Calculated properties

1. tetragonal GaYP2 [P-4m2]: AM05 cell volume per atom 25.4 Å³ per atom
2. BaAg2SiS3Se [P1]: PET-OMAD-S (machine-learned potential) cell volume per atom 23.0 Å³ per atom
3. MgRhCuIn [Pmmm]: MACE-MPA-0 (machine-learned potential) cell volume per atom 16.1 Å³ per atom
4. monoclinic InCdLiSe3 [Cm], -1.2% biaxial strain parallel to (001): DFT (LDA) cell volume per atom 25.3 Å³ per atom
5. 1T-TiS2: vdW-DF2 cell volume per atom 21.4 Å³ per atom; vs experiment: volume 18.96 Å³/atom (diffraction)
6. Sr3AlO [Pm-3m]: hybrid DFT (HSE06) cell volume per atom 27.7 Å³ per atom
7. Mg2Sc2MoWO8 [C2/m], +0.75% uniaxial strain along [010]: DFT (PBEsol) (remark: not the ground state) cell volume per atom 11.4 Å³ per atom
8. Ba4SrAu2S7O [Cm]: MACE-MPA-0 (machine-learned potential) cell volume per atom 27.0 Å³ per atom
9. monoclinic AgCsO2 [C2/c]: TM cell volume per atom 23.8 Å³ per atom
10. tetragonal Al3Pd2Nb [P4/mmm]: DFT (r2SCAN) cell volume per atom 15.0 Å³ per atom
11. trigonal Al3PtTi2 [P3m1]: MS-PBEl cell volume per atom 16.4 Å³ per atom
12. tetragonal CrTi2H2 [I4/mmm]: hybrid DFT (HSE06) cell volume per atom 9.7 Å³ per atom
13. tetragonal PdNb2 [I4/mcm]: hybrid DFT (HSE06) cell volume per atom 17.2 Å³ per atom
14. trigonal MoSi2C3 [P3m1]: DFT (PBEsol) cell volume per atom 11.1 Å³ per atom
15. trigonal Ga2In2As3Sb [P3m1], at 1 GPa: GFN1-xTB (tight binding) cell volume per atom 26.1 Å³ per atom
16. tetragonal PtCuCaSi2 [I-4m2], -1.2% biaxial strain parallel to (001): r²SCAN+SOC cell volume per atom 16.5 Å³ per atom
17. tetragonal V2TaZrGe2 [P4mm]: LAK cell volume per atom 16.5 Å³ per atom
18. hexagonal Y2O3 [P-3m1], +2.4% biaxial strain parallel to (0001): DFT (r2SCAN) cell volume per atom 13.8 Å³ per atom; vs experiment: unstrained Y2O3 (Ia-3): volume 14.89 Å³/atom (diffraction)
19. tetragonal Bi2CdMgK2 [P-4m2]: WC cell volume per atom 32.9 Å³ per atom
20. Pb5GeSn4 [I-4m2], at 4 GPa: r²SCAN+rVV10 cell volume per atom 33.7 Å³ per atom
21. tetragonal In4N2PAs [I-4]: DFT (r2SCAN) cell volume per atom 20.6 Å³ per atom
22. YCo2Zn [R3m]: HISS (remark: doubtful: it relaxed to a cell whose proportions differ from the given one's by over 8%) cell volume per atom 18.3 Å³ per atom
23. monoclinic AgCuSc2Se4 [Cm]: SevenNet-l3i5+D3(BJ) (machine-learned potential) cell volume per atom 21.3 Å³ per atom
24. Be2SnGeP2As2 [C2]: SG4 cell volume per atom 19.4 Å³ per atom